Simulation summary

compound & space group & lab value & theory & bulk modulus B_0 [GPa] \\
\hline
schreibersite (triiron phosphide) & - & bulk modulus = 159 GPa (tetragonal schreibersite, powder, 300 K, synchrotron X-ray diffraction in diamond anvil cell) & r²SCAN & 178 \\
tetragonal BaO₆Ta₄ & P4/mmm & - & r²SCAN & 220 \\